Computed values

NbSe₂Cl₂ (P1̄)
functional: r²SCAN+rVV10
volume per atom: 23.8 Å^3/atom
experiment: volume 23.68 Å³/atom (diffraction)

Nb₂Se (P4/nmm)
functional: rev-vdW-DF2
volume per atom: 18.9 Å^3/atom
experiment: Nb2Se (C2/m): volume 18.51 Å³/atom (diffraction)

CdZnS₂ (P4̄m2)
functional: DFT-r2SCAN
volume per atom: 22.3 Å^3/atom

Cu2Ge3O8 (C2/m)
functional: DFT-r2SCAN
volume per atom: 10.3 Å^3/atom

Cd₂OTe (I4̄2d)
functional: DFT-r2SCAN
volume per atom: 23.8 Å^3/atom

Sc₃ZnN (R3̄c)
functional: DFT-r2SCAN
volume per atom: 16.7 Å^3/atom

BaTiGe3O9 (P-6c2)
functional: DFT-r2SCAN
volume per atom: 14.7 Å^3/atom

Y₈Sc₂₃TcO₄₈ (P2)
functional: PBE0
volume per atom: 12.6 Å^3/atom

Sc₆PdTe₂ (P6̄2m)
functional: DFT-r2SCAN
volume per atom: 22.2 Å^3/atom

MnCo₂Al₄ (I4/mmm)
functional: DFT-r2SCAN
volume per atom: 12.6 Å^3/atom

NaTbZnSe3 (Cmcm)
functional: r²SCAN+rVV10
volume per atom: 24.6 Å^3/atom

Ag₂InGaSe₄ (I4̄2m)
functional: DFT-r2SCAN
volume per atom: 26.4 Å^3/atom

YSc₃O₆ (Ia3̄)
functional: r²SCAN+rVV10
volume per atom: 12.5 Å^3/atom

Zr₃Ti₅N₈ (R3̄m)
functional: DFT-r2SCAN
volume per atom: 10.5 Å^3/atom

SrPbCdO4 (P2/m)
functional: DFT-HSE06
volume per atom: 14.4 Å^3/atom

Ga₄TiO₈ (C2/m)
functional: DFT-HSE06
volume per atom: 11.2 Å^3/atom

Y₆Ir₂O (P2₁/c)
functional: DFT-r2SCAN
volume per atom: 23.6 Å^3/atom

HfRh₂Au (Fm3̄m)
functional: DFT-r2SCAN
volume per atom: 16.1 Å^3/atom

Sr5La6Nb4O24 (I41/a)
functional: DFT-HSE06
volume per atom: 14.2 Å^3/atom

YZr₄N₆ (Cmcm)
functional: r²SCAN+rVV10
volume per atom: 12.7 Å^3/atom

BaS₂ (C2/c)
functional: r²SCAN+rVV10
volume per atom: 29.2 Å^3/atom
experiment: volume 29.04 Å³/atom (diffraction)

ZrMnGe (P6̄2m)
functional: DFT-r2SCAN
volume per atom: 17.2 Å^3/atom

GaAl7Ta16O48 (Fmmm)
functional: DFT-r2SCAN
volume per atom: 10.8 Å^3/atom

Bi₂AsS₂ (C2/m)
functional: rev-vdW-DF2
volume per atom: 25.8 Å^3/atom

ZrTiTe3 (P-31c)
functional: r²SCAN+rVV10
volume per atom: 26.6 Å^3/atom

Cu₂AuAsTe₄ (I4̄2m)
functional: r²SCAN+rVV10
volume per atom: 27.3 Å^3/atom

Sn₄OF₆ (P2₁2₁2₁)
functional: DFT-HSE06
volume per atom: 21.2 Å^3/atom

MgCdZn2Te4 (I-42m)
functional: DFT-HSE06
volume per atom: 31.7 Å^3/atom

SrGeSe2 (P21/c)
functional: DFT-r2SCAN
volume per atom: 28.5 Å^3/atom

SrCa₃Hf₄O₁₂ (Pm)
functional: r²SCAN+rVV10
volume per atom: 12.8 Å^3/atom

AgIrS2 (R-3m)
functional: r²SCANh
volume per atom: 19.5 Å^3/atom

NaMn2O4 (P-1)
functional: r²SCAN+U
volume per atom: 11.7 Å^3/atom